NiNCl2 (No. 12) by r2SCAN+U+rVV10 shifted to the HSE06 gap => refractive index n along [100] at λ = 589 nm 1.68, real part of the refractive index for E ∥ b at 589 nm 1.76, n_c(589 nm) 1.80
Ni14MnGe (No. 123) by r2SCAN => volume magnetization μ_0M 0.83 T, degree of spin polarisation at the Fermi energy -71 %
Zr2ScYAs4 (No. 10) by r2SCAN => maximum ρλ over the transport axes 17.6 ×10⁻¹⁶ Ω m²
TaTl2RbSe4 (No. 121) by r2SCAN+rVV10 => average Bader volume per Rb atom 27.0 Å^3, average Bader volume per Tl atom 31.9 Å^3, average Bader volume per Ta atom 16.1 Å^3, average Bader volume per Se atom 36.8 Å^3
InAuCa (No. 187) by r2SCAN => ħω_p 5.44 eV, Fermi velocity v_F (rms) 8.22 ×10⁵ m/s, resistivity–mean free path product (ρλ) 14.4 ×10⁻¹⁶ Ω m², ω_p,min 5.22 eV, largest principal plasma frequency 5.86 eV, resistivity scaling figure of merit ρλ for the best axis 13.5 ×10⁻¹⁶ Ω m²
Sc2ErRb3Se6 (No. 12) by r2SCAN+rVV10 => nearest-neighbour Sc–Se distance 2.75 Å, nearest-neighbour Er–Se distance 2.83 Å, nearest-neighbour Rb–Se distance 3.33 Å
Cu4LaGeP2 (No. 129) by r2SCAN => modulus of the copper nuclear quadrupole coupling e²Qq/h 5.29 MHz, highest nuclear quadrupole resonance frequency of copper 2.72 MHz, principal EFG component V_zz at the P site 8.56 ×10²¹ V/m², electric field gradient asymmetry η at the phosphorus nucleus 0.17
ThCs2Cl6 (No. 164) by r2SCAN+rVV10 => Pugh's ductility index (B/G) 1.92, longitudinal elastic wave velocity (v_l) 2.72 km/s, shear wave velocity 1.51 km/s, average sound velocity 1.68 km/s, Debye temperature θ_D 157 K, minimum phonon thermal conductivity 0.31 W/mK
PtNi (No. 10) by r2SCAN => E_f -0.1 eV atom⁻¹; vs experiment: PtNi (P4/mmm): formation enthalpy = -19 kJ/mol (298 K, calorimetry)
AlGa5 (No. 140) by r2SCAN => ε_2 at 0.5 eV excluding the intraband (Drude) term 229, ε_2 at 0.75 eV excluding the intraband (Drude) term 120, ε_2 at 1 eV excluding the intraband (Drude) term 82, ε_2 at 1.25 eV excluding the intraband (Drude) term 68, ε_2 at 1.5 eV excluding the intraband (Drude) term 51, ε_2 at 2 eV excluding the intraband (Drude) term 24
Rh3In2Ga (Cmmm) by r2SCAN => maximum ρλ over the transport axes 20.4 ×10⁻¹⁶ Ω m²
CeHf3O8 (P-1) by r2SCAN => modulus of rigidity 67.7 GPa, Young's modulus of elasticity 173 GPa, Poisson coefficient 0.28, calculated density 9.10 g/cc, bulk modulus under hydrostatic loading 108 GPa, universal anisotropy index (5G_V/G_R + K_V/K_R − 6) 2.4